When monoclinic Be2MgSe3 (space group Cc, No. 9) is calculated with r²SCAN, the a-axis lattice thermal conductivity at 300 K (r2SCAN, phonon BTE) is 20.00 W/m·K, the κL along b at 300 K (r2SCAN, phonon BTE) is 18.92 W/m·K, the c-axis lattice thermal conductivity at 300 K from the Boltzmann transport equation with r2SCAN is 19.26 W/m·K, the mean free path above which phonons carry half of the heat at 300 K (Boltzmann transport, r²SCAN) is 152.3 nm, the average LTC at 300 K excluding isotope scattering, from r2SCAN Boltzmann transport calculations is 21.49 W/m·K and the four-phonon contribution to the total scattering rate of heat-carrying phonons at 300 K (BTE, r2SCAN) is 6.5 %.
As measured, WSe2 (P63/mmc) has a thermal conductivity of 40 W/(m K) (in the basal plane, 295 K, time-domain thermoreflectance) and a thermal conductivity of 2.45 W/(m K) (along c, 295 K, time-domain thermoreflectance). When 2H-tungsten(IV) selenide is calculated with r2SCAN+rVV10, the a-axis lattice thermal conductivity at 300 K (r2SCAN, phonon BTE) is 57.66 W/m·K, the κL along b at 300 K (r2SCAN, phonon BTE) is 57.66 W/m·K, the c-axis lattice thermal conductivity at 300 K from the Boltzmann transport equation with r2SCAN is 2.74 W/m·K, the mean free path above which phonons carry half of the heat at 300 K (Boltzmann transport, r²SCAN) is 152.3 nm, the average LTC at 300 K excluding isotope scattering, from r2SCAN Boltzmann transport calculations is 42.36 W/m·K and the four-phonon contribution to the total scattering rate of heat-carrying phonons at 300 K (BTE, r2SCAN) is 2.0 %.
When Ga2S3 (space group P-3m1) is calculated with r2SCAN+rVV10, the a-axis lattice thermal conductivity at 300 K (r2SCAN, phonon BTE) is 6.17 W/m·K, the κL along b at 300 K (r2SCAN, phonon BTE) is 6.17 W/m·K, the c-axis lattice thermal conductivity at 300 K from the Boltzmann transport equation with r2SCAN is 1.00 W/m·K, the mean free path above which phonons carry half of the heat at 300 K (Boltzmann transport, r²SCAN) is 22.1 nm, the average LTC at 300 K excluding isotope scattering, from r2SCAN Boltzmann transport calculations is 4.48 W/m·K and the four-phonon contribution to the total scattering rate of heat-carrying phonons at 300 K (BTE, r2SCAN) is 13.9 %.
When CdGa4As4S (space group R3m) is calculated with r2SCAN+rVV10, the a-axis lattice thermal conductivity at 300 K (r2SCAN, phonon BTE) is 18.45 W/m·K, the κL along b at 300 K (r2SCAN, phonon BTE) is 18.45 W/m·K, the c-axis lattice thermal conductivity at 300 K from the Boltzmann transport equation with r2SCAN is 9.05 W/m·K, the mean free path above which phonons carry half of the heat at 300 K (Boltzmann transport, r²SCAN) is 79.8 nm, the average LTC at 300 K excluding isotope scattering, from r2SCAN Boltzmann transport calculations is 15.68 W/m·K and the four-phonon contribution to the total scattering rate of heat-carrying phonons at 300 K (BTE, r2SCAN) is 15.3 %.
When monoclinic In2Ag2SiSe6 (space group Cc, No. 9) is calculated with r2SCAN+rVV10, the a-axis lattice thermal conductivity at 300 K (r2SCAN, phonon BTE) is 0.62 W/m·K, the κL along b at 300 K (r2SCAN, phonon BTE) is 0.49 W/m·K, the c-axis lattice thermal conductivity at 300 K from the Boltzmann transport equation with r2SCAN is 0.69 W/m·K, the mean free path above which phonons carry half of the heat at 300 K (Boltzmann transport, r²SCAN) is 59.5 nm, the average LTC at 300 K excluding isotope scattering, from r2SCAN Boltzmann transport calculations is 0.60 W/m·K and the four-phonon contribution to the total scattering rate of heat-carrying phonons at 300 K (BTE, r2SCAN) is 20.9 %.
We ran r²SCAN on monoclinic TaTmSr2O6 (space group P2_1/c, No. 14) and found that its a-axis lattice thermal conductivity at 300 K (r2SCAN, phonon BTE) is 3.37 W/m·K, its κL along b at 300 K (r2SCAN, phonon BTE) is 3.37 W/m·K, its c-axis lattice thermal conductivity at 300 K from the Boltzmann transport equation with r2SCAN is 3.45 W/m·K, its mean free path above which phonons carry half of the heat at 300 K (Boltzmann transport, r²SCAN) is 19.0 nm, its average LTC at 300 K excluding isotope scattering, from r2SCAN Boltzmann transport calculations is 3.43 W/m·K and its four-phonon contribution to the total scattering rate of heat-carrying phonons at 300 K (BTE, r2SCAN) is 10.7 %.
When HfSnS3 (space group Pnma) is calculated with r2SCAN+rVV10, the a-axis lattice thermal conductivity at 300 K (r2SCAN, phonon BTE) is 0.99 W/m·K, the κL along b at 300 K (r2SCAN, phonon BTE) is 4.55 W/m·K, the c-axis lattice thermal conductivity at 300 K from the Boltzmann transport equation with r2SCAN is 0.73 W/m·K, the mean free path above which phonons carry half of the heat at 300 K (Boltzmann transport, r²SCAN) is 23.1 nm, the average LTC at 300 K excluding isotope scattering, from r2SCAN Boltzmann transport calculations is 2.12 W/m·K and the four-phonon contribution to the total scattering rate of heat-carrying phonons at 300 K (BTE, r2SCAN) is 15.0 %.
We ran r²SCAN on Li5AlO4 (space group Pmmn) and found that its a-axis lattice thermal conductivity at 300 K (r2SCAN, phonon BTE) is 10.35 W/m·K, its κL along b at 300 K (r2SCAN, phonon BTE) is 7.68 W/m·K, its c-axis lattice thermal conductivity at 300 K from the Boltzmann transport equation with r2SCAN is 9.09 W/m·K, its mean free path above which phonons carry half of the heat at 300 K (Boltzmann transport, r²SCAN) is 25.1 nm, its average LTC at 300 K excluding isotope scattering, from r2SCAN Boltzmann transport calculations is 9.13 W/m·K and its four-phonon contribution to the total scattering rate of heat-carrying phonons at 300 K (BTE, r2SCAN) is 5.0 %.
When monoclinic ordered Ga0.75Al0.25N (space group Pm, No. 6) is calculated with r2SCAN+rVV10, the a-axis lattice thermal conductivity at 300 K (r2SCAN, phonon BTE) is 130.63 W/m·K, the κL along b at 300 K (r2SCAN, phonon BTE) is 170.90 W/m·K, the c-axis lattice thermal conductivity at 300 K from the Boltzmann transport equation with r2SCAN is 136.97 W/m·K, the mean free path above which phonons carry half of the heat at 300 K (Boltzmann transport, r²SCAN) is 591.1 nm, the average LTC at 300 K excluding isotope scattering, from r2SCAN Boltzmann transport calculations is 158.19 W/m·K and the four-phonon contribution to the total scattering rate of heat-carrying phonons at 300 K (BTE, r2SCAN) is 2.8 %.
When cubic WBe4O7 (space group F-43m, No. 216) is calculated with r²SCAN, the a-axis lattice thermal conductivity at 300 K (r2SCAN, phonon BTE) is 41.99 W/m·K, the κL along b at 300 K (r2SCAN, phonon BTE) is 41.99 W/m·K, the c-axis lattice thermal conductivity at 300 K from the Boltzmann transport equation with r2SCAN is 41.99 W/m·K, the mean free path above which phonons carry half of the heat at 300 K (Boltzmann transport, r²SCAN) is 148.6 nm, the average LTC at 300 K excluding isotope scattering, from r2SCAN Boltzmann transport calculations is 42.73 W/m·K and the four-phonon contribution to the total scattering rate of heat-carrying phonons at 300 K (BTE, r2SCAN) is 2.9 %.
We ran r²SCAN on orthorhombic Pb3GeO8 (space group Immm, No. 71) (remark: without scattering by electrons) and found that its a-axis lattice thermal conductivity at 300 K (r2SCAN, phonon BTE) is 7.04 W/m·K, its κL along b at 300 K (r2SCAN, phonon BTE) is 5.34 W/m·K, its c-axis lattice thermal conductivity at 300 K from the Boltzmann transport equation with r2SCAN is 6.09 W/m·K, its average LTC at 300 K excluding isotope scattering, from r2SCAN Boltzmann transport calculations is 6.17 W/m·K and its max. principal κL (300 K, BTE, r2SCAN) is 7.04 W/m·K.
We ran r²SCAN on monoclinic Ca2Ba3Si2N6 (space group C2/c, No. 15) and found that its a-axis lattice thermal conductivity at 300 K (r2SCAN, phonon BTE) is 2.90 W/m·K, its κL along b at 300 K (r2SCAN, phonon BTE) is 2.46 W/m·K, its c-axis lattice thermal conductivity at 300 K from the Boltzmann transport equation with r2SCAN is 2.46 W/m·K, its mean free path above which phonons carry half of the heat at 300 K (Boltzmann transport, r²SCAN) is 28.6 nm, its average LTC at 300 K excluding isotope scattering, from r2SCAN Boltzmann transport calculations is 2.61 W/m·K and its four-phonon contribution to the total scattering rate of heat-carrying phonons at 300 K (BTE, r2SCAN) is 7.0 %.
We ran r²SCAN on NaSbTeO6 (space group P-31c) and found that its a-axis lattice thermal conductivity at 300 K (r2SCAN, phonon BTE) is 17.75 W/m·K, its κL along b at 300 K (r2SCAN, phonon BTE) is 17.75 W/m·K, its c-axis lattice thermal conductivity at 300 K from the Boltzmann transport equation with r2SCAN is 1.88 W/m·K, its mean free path above which phonons carry half of the heat at 300 K (Boltzmann transport, r²SCAN) is 52.9 nm, its average LTC at 300 K excluding isotope scattering, from r2SCAN Boltzmann transport calculations is 12.65 W/m·K and its four-phonon contribution to the total scattering rate of heat-carrying phonons at 300 K (BTE, r2SCAN) is 12.3 %.
We ran r²SCAN on tetragonal Al2ZnGeN4 (space group I-42m, No. 121) and found that its a-axis lattice thermal conductivity at 300 K (r2SCAN, phonon BTE) is 81.78 W/m·K, its κL along b at 300 K (r2SCAN, phonon BTE) is 81.78 W/m·K, its c-axis lattice thermal conductivity at 300 K from the Boltzmann transport equation with r2SCAN is 73.56 W/m·K, its mean free path above which phonons carry half of the heat at 300 K (Boltzmann transport, r²SCAN) is 333.9 nm, its average LTC at 300 K excluding isotope scattering, from r2SCAN Boltzmann transport calculations is 86.57 W/m·K and its four-phonon contribution to the total scattering rate of heat-carrying phonons at 300 K (BTE, r2SCAN) is 2.7 %.
We ran r²SCAN on wurtzite MgSe (space group P63mc) and found that its a-axis lattice thermal conductivity at 300 K (r2SCAN, phonon BTE) is 23.59 W/m·K, its κL along b at 300 K (r2SCAN, phonon BTE) is 23.59 W/m·K, its c-axis lattice thermal conductivity at 300 K from the Boltzmann transport equation with r2SCAN is 27.50 W/m·K, its mean free path above which phonons carry half of the heat at 300 K (Boltzmann transport, r²SCAN) is 87.4 nm, its average LTC at 300 K excluding isotope scattering, from r2SCAN Boltzmann transport calculations is 27.47 W/m·K and its four-phonon contribution to the total scattering rate of heat-carrying phonons at 300 K (BTE, r2SCAN) is 18.3 %.
We ran r²SCAN on monoclinic AlRb6Sb3 (space group P2_1/m, No. 11) and found that its a-axis lattice thermal conductivity at 300 K (r2SCAN, phonon BTE) is 0.27 W/m·K, its κL along b at 300 K (r2SCAN, phonon BTE) is 0.36 W/m·K, its c-axis lattice thermal conductivity at 300 K from the Boltzmann transport equation with r2SCAN is 0.31 W/m·K, its mean free path above which phonons carry half of the heat at 300 K (Boltzmann transport, r²SCAN) is 6.3 nm, its average LTC at 300 K excluding isotope scattering, from r2SCAN Boltzmann transport calculations is 0.31 W/m·K and its four-phonon contribution to the total scattering rate of heat-carrying phonons at 300 K (BTE, r2SCAN) is 17.4 %.